monoclinic PtHfSrBaO6 [Cm, no. 8] | DFT-r2SCAN (remark: doubtful) | mean electron effective mass 0.46 m_e
hexagonal AlCaAsO [P63mc, no. 186] | DFT-r2SCAN | hole mass (harmonic mean over directions) 0.345 m_e
orthorhombic Al6P2As3Sb [Pmm2, no. 25] | GFN1-xTB (tight binding) (remark: without LO-TO splitting) | highest zone-center phonon frequency 431 cm-1
Cu2CdGeSeTe3 [Cm], +0.75% biaxial strain in the (001) plane | HSE03+SOC | computed band gap 0.34 eV
trigonal V2Au2MgBaO8 [P-3, no. 147] | PBEsol+U | mean electron effective mass 0.82 m_e
tetragonal HgCdMgTe3 [P-4m2, no. 115] | TASK | hole mass (harmonic mean over directions) 0.335 m_e
orthorhombic Mo3WTa2 [Amm2, no. 38] | rVV10 (remark: doubtful: it includes the strain energy of another functional's geometry) | formation energy -0.06 eV/atom
NiPS [P3m1] | MS2 (remark: doubtful: it includes the strain energy of another functional's geometry) | formation energy -0.13 eV/atom
hexagonal iron monosilicide [P6/mmm, no. 191], fixed FeGe cell | HISS | computed band gap 0.00 eV; vs experiment: unstrained FeSi (B20 (ε), P213): band gap 0.05 eV
rhombohedral Zn3Si5 [R-3m, no. 166], fixed Zn3Ga5 cell | DFT-r2SCAN | density of states within about 0.2 eV of the Fermi level 0.403 states/eV per atom
rutile magnesium fluoride [P42/mnm, no. 136], initial symmetry Pnnm | GW (G0W0@r2SCAN) | computed band gap 11.91 eV; vs experiment: band gap 12.4 eV (reflectance)
rhombohedral AuYS2 [R-3m, no. 166] | DFT-r2SCAN | density 5.445 g/cm³ | mean distance to the nearest neighbour 2.398 Å | lattice constant a 4.097 Å | lattice constant c 22.03 Å | mean distance from the S site to its 4 nearest neighbours 2.628 Å